Simulation summary

At the r2SCAN meta-GGA level, the Fe-Rh-Pt-Cu compound FeRhPtCu in P4mm shows a largest atomic magnetic moment of 3.43 Bohr magnetons, a saturation magnetisation μ_0M_s of 0.99 T, an absolute DOS spin polarization at EF of 28 % and a magnetic energy difference ΔE = E_other − EFM (lowest-energy other order) of 100 meV per magnetic atom.
At the r2SCAN meta-GGA level, the Ni-Rh compound NiRh in P-6m2 shows a largest atomic magnetic moment of 1.05 Bohr magnetons, a saturation magnetisation μ_0M_s of 0.84 T, an absolute DOS spin polarization at EF of 66 % and a magnetic energy difference ΔE = E_other − EFM (lowest-energy other order) of 72.8 meV per magnetic atom.
At the r2SCAN meta-GGA level, KGdPd6 in Fm-3m shows a cell volume per atom of 17.7 A^3/atom.
According to r2SCAN meta-GGA, the lithium europium germanide Li2EuGe in Pmmn has a largest atomic magnetic moment of 6.84 Bohr magnetons, a saturation magnetisation μ_0M_s of 0.93 T, an absolute DOS spin polarization at EF of 91 % and a magnetic energy difference ΔE = E_other − EFM (lowest-energy other order) of 11 meV per magnetic atom.
At the r2SCAN meta-GGA level, W6Fe7 μ phase shows a cell volume per atom of 13.2 A^3/atom.
At the r2SCANh level, thallium indium disulfide in P3_121 shows a calculated energy gap of 2.51 eV. Measurements on TlInS2 (monoclinic layered, C2/c) find a band gap of 2.23 eV (300 K, optical measurements).
According to r2SCAN meta-GGA, antiperovskite Ni3InN has a formation enthalpy of -0.14 eV per atom.
According to r2SCAN meta-GGA, the Sc-Mg-Au compound ScMg5Au4 in R-3m has a cell volume per atom of 18.5 A^3/atom.
According to DFT (PBE), the lutetium gold telluride Lu7Au2Te2 in Imm2 has a cell volume per atom of 26.4 A^3/atom.
According to r2SCAN meta-GGA, the rubidium radium fluoride Rb2RaF4 in Pbam has a formation enthalpy of -3.33 eV per atom.
According to r2SCAN meta-GGA, the beryllium vanadium nitride BeV4N5 in R3m has a formation enthalpy of -1.24 eV per atom.
At the r2SCAN meta-GGA level, the potassium gold germanide K4Au7Ge2 in R-3m shows a cell volume per atom of 26.4 A^3/atom. When K4Au7Ge2 (R-3m) is measured, the volume is 25.47 Å³/atom (diffraction).